First-principles data

PBE+D3(BJ) run on Sn2S3Te (P3m1), Sb substituting for Te, 1 in 4 finished: unit-cell edge length a = 3.732 Å, lattice parameter c = 12.45 Å, average nearest-neighbor distance at the 3-coordinate dopant site = 2.852 Å, relative change in mean atomic volume = 1.790 %
PBE+D3(BJ) run on β-zirconium nitride bromide finished: unit-cell edge length a = 3.635 Å, lattice parameter c = 29.20 Å, ρ_calc = 5.522 g cm⁻³, average nearest-neighbor distance = 2.390 Å, average spacing between adjacent layers = 9.732 Å; vs experiment: a = 3.64, c = 29.27 Å (single crystal, single-crystal X-ray diffraction)
PBEsol run on O4Sc2Zn (R3m), Ti dopant on a Sc site (Ti_{Sc}) (6-fold site), substituted fraction x = 1/8 finished: unit-cell edge length a = 3.347 Å, lattice parameter c = 25.95 Å, average nearest-neighbor distance at the 6-coordinate dopant site = 2.089 Å, relative change in mean atomic volume = -0.861 %
PBEsol run on AsHMg2 (P4/mmm) finished: unit-cell edge length a = 4.217 Å, lattice parameter c = 3.618 Å
PBEsol run on CoFe2Pd (P4/mmm), Al dopant on a Fe site (Al_{Fe}), substituted fraction x = 1/16 finished: unit-cell edge length a = 2.699 Å, lattice parameter c = 6.670 Å, average nearest-neighbor distance at the 13-coordinate dopant site = 2.641 Å, relative change in mean atomic volume = 0.307 %
PBEsol run on layered LiMoO2 (R-3m) finished: unit-cell edge length a = 2.758 Å, lattice parameter c = 16.01 Å, ρ_calc = 6.374 g cm⁻³, average nearest-neighbor distance = 2.062 Å, closest atom–atom distance = 2.046 Å; vs experiment: a = 2.866, c = 15.474 Å (neutron powder diffraction)
r²SCAN run on Al4SbAs3 (P-43m), P substituting for Sb, 1 in 4 finished: unit-cell edge length a = 5.758 Å, average nearest-neighbor distance at the 4-coordinate dopant site = 2.386 Å, relative change in mean atomic volume = -2.394 %
r²SCAN run on H4CoO2Cl2 (C2/m), Te substituting for Cl, 25% Te finished: unit-cell edge length a = 7.808 Å, b-axis lattice constant = 8.738 Å, lattice parameter c = 3.529 Å, average nearest-neighbor distance at the 2-coordinate dopant site = 2.301 Å, relative change in mean atomic volume = 9.178 %